PBEsol gives SiGe (space group P3m1) (uniaxial [11-20] strain of +2.4%) a mean lateral strain ε_lat of -0.489 %.

PBE predicts that Sr2TiRuO6 (space group I4/m) (+2.4% (001) biaxial strain, out-of-plane dimension fixed) has a computed E_gap of 0.00 eV.

PBEsol predicts that YScO3 (space group P3m1) has an average volume per atom of 12.1 Å^3/atom.

LDA gives GeBiSbS4 (space group R3m) (biaxial ε_∥ = +1%, (0001) plane) an orientationally averaged effective hole mass (harmonic average) of 0.314 m_0, a total energy per atom referenced to zero strain of 1.495 meV atom⁻¹ and an average of the two in-plane principal stresses (tension taken as positive) of 1.064 GPa.

HSE03 gives Fe3RhN (space group Pm-3m) a maximum spin magnetic moment on a single atom of 3.079 μB.

PBEsol predicts that HfTi2RuO8 (space group Pm) has a net spin moment of 0.04 μB per atom.

PBEsol predicts that Al4PSb2As (space group Pmm2) (at 2 GPa) has an a of 4.108 angstrom, a unit-cell parameter b of 8.223 angstrom, a c lattice constant of 5.812 angstrom, a theoretical density of 3.868 g/cc, an average nearest-neighbor distance of 2.464 angstrom and a distance from aluminum to the closest atom in its first coordination shell of 2.391 angstrom.

GFN1-xTB (tight binding) gives wurtzite AlAs (space group P63mc) a relative energy vs. the sphalerite-type polymorph of -0.02 meV atom⁻¹.

PET-OMat-S (machine-learned potential) predicts that Mg14ZnAl (space group Amm2) has an average volume per atom of 21.7 Å^3/atom.

PET-MAD-S 1.6 (machine-learned potential) gives ScY2Zn8In (space group Pmm2) (remark: without LO-TO splitting) a highest-frequency Γ mode without LO–TO splitting of 235 cm⁻¹.

PET-OMat-S (machine-learned potential) predicts that NaH2AlCO5 (space group Imma) (+2% [001] uniaxial strain, lateral dimensions fixed) has a total energy per atom referenced to zero strain of 1.070 meV atom⁻¹ and a uniaxial stress σ (positive in tension) of 1.679 GPa.

PBE+D3(BJ) gives Bi2Te2ClI (space group P3m1) (remark: doubtful) a direction-averaged optical dielectric constant of 10.90 and a direction-averaged n(0) of 3.301.

GFN1-xTB (tight binding) gives Ga5P2As2Sb (space group Cm) (-4.5% biaxial strain in the (001) plane) an average volume per atom of 23.0 Å^3/atom.

non-SCC DFTB (tight binding) gives orthorhombic tridymite (SiO2) (space group C2221) (+1.5% uniaxial strain along [010]) an average volume per atom of 14.0 Å^3/atom. In the lab, unstrained SiO2 (C2221) shows a volume of 15.08 Å³/atom (diffraction).

PBE gives CaCdZnS3 (space group P3m1) (+2% (0001) biaxial strain, out-of-plane dimension fixed) a lowest zone-centre optic mode frequency (negative when imaginary) of 41.84 cm⁻¹, a direction-averaged optical dielectric constant of 5.266 and a direction-averaged n(0) of 2.295.

PET-OMat-S (machine-learned potential) gives Ru4IrNi3 (space group Fmm2) a G_Hill of 111.6 GPa, an E_VRH of 292.4 GPa, a Voigt-Reuss-Hill Poisson ratio ν_VRH of 0.310, a polycrystalline longitudinal sound velocity of 5.714 km/s, an aggregate shear-wave velocity V_S of 2.995 km/s and a Debye temperature (elastic) of 425.3 K.

PBEsol+D3(BJ) gives AuBiS2 (space group P3m1) an electronic DOS in a window of about ±0.2 eV centered on the Fermi energy of 0.262 states/eV per atom and a mean carrier speed at the Fermi energy of 5.261 10⁵ m/s.

HSE06@PBE predicts that SnSiO4 (space group C2) (+3% [001] uniaxial strain, lateral dimensions fixed) has a computed E_g^dir of 4.794 eV.

PBE predicts that NaYbSe2 (space group R-3m) (uniaxial [1-100] strain of -3%) (remark: doubtful) has a total energy per atom referenced to zero strain of 5.841 meV atom⁻¹.

LDA gives Hg7SeSTe5 (space group Cm) (biaxial ε_∥ = -0.75%, (001) plane) a maximum distance from Te to its first-shell neighbors of 2.803 angstrom and a strain component in the direction normal to (001) of 0.713 %.

PBEsol gives Na2TaNbO6 (space group P4/m) a m_e* of 0.41 m_0.

SCAN predicts that RbPbI2Br (space group P4/mmm) has a m_e* of 0.17 m_0.

PET-OMat-S (machine-learned potential) gives ZrTi2N3 (space group Cmcm) an aggregate shear-wave velocity V_S of 4.743 km/s and a Debye temperature (elastic) of 715.9 K.

PBEsol predicts that NbGe (space group F-43m) has an average volume per atom of 24.1 Å^3/atom.